[DFT (PBEsol)] InSc2N3 in P4/mmm, #123, +4.5% uniaxial strain along [001], other dimensions held (remark: without LO-TO splitting): ω_max(Γ) = 557 cm⁻¹
[PET-MAD-S 1.6 (machine-learned potential)] In4AsN3 in P-43m, #215, +1.5% uniaxial strain along [111] (remark: without LO-TO splitting): ω_max(Γ) = 476 cm⁻¹
[MACE-MPA-0 (machine-learned potential)] CrAuSe2 in P-3m1, #164 (remark: without LO-TO splitting): ω_max(Γ) = 181 cm⁻¹
[DFT (PBE)] YZn in Pm-3m, on the lattice of YCu (remark: without LO-TO splitting): ω_max(Γ) = 161 cm⁻¹
[optB88-vdW] ZnSnSb2 (zinc tin antimonide) in P-4m2, #115 (remark: without LO-TO splitting): ω_max(Γ) = 194 cm⁻¹
[PBE+D3(BJ)] Ga3InTe2Se2 in P3m1, #156, -2.4% biaxial strain in the (0001) plane (remark: without LO-TO splitting): ω_max(Γ) = 298 cm⁻¹
[DFT-LDA] WS2 in P42/mnm (remark: without LO-TO splitting): ω_max(Γ) = 507 cm⁻¹; vs expt.: WS2 (P63/mmc): highest zone-centre phonon 438.3 cm⁻¹ (powder, 300 K, infrared reflectance)
[MACE-MPA-0 (machine-learned potential)] CdHgSe2 in P3m1, #156, at 4 GPa (remark: without LO-TO splitting): ω_max(Γ) = 183 cm⁻¹
[SevenNet-l3i5+D3(BJ) (machine-learned potential)] MoSSe in P-6m2, #187 (remark: without LO-TO splitting): ω_max(Γ) = 461 cm⁻¹; vs expt.: MoSSe (P3m1): highest zone-centre phonon 442 cm⁻¹ (film, 1 layer, 10 K, Raman)
[MACE-MPA-0 (machine-learned potential)] NbVC2 in P-6m2, #187 (remark: without LO-TO splitting): ω_max(Γ) = 625 cm⁻¹
[DFT (PBE)] GaInPAs in P-4m2, #115, -2.4% biaxial strain in the (110) plane (remark: without LO-TO splitting): ω_max(Γ) = 336 cm⁻¹
[r2SCAN meta-GGA] Pt2RbCs3Cl12 in P-4m2, #115 (remark: without LO-TO splitting): ω_max(Γ) = 332 cm⁻¹